Simulation summary

cubic Co2FeSi in Fm-3m, cubic
functional: LDA
⟨vF⟩: 2.078 10⁵ m/s
spin polarization around the Fermi energy: -65.76 %
max. atomic spin moment ms: 2.471 Bohr magnetons
experiment: ordered moment = 2.6 μB (L2_1 full Heusler, for Fe, 300 K, XMCD at L2)

BN, sheet
functional: PBE
valence band maximum below the vacuum level: 5.93 eV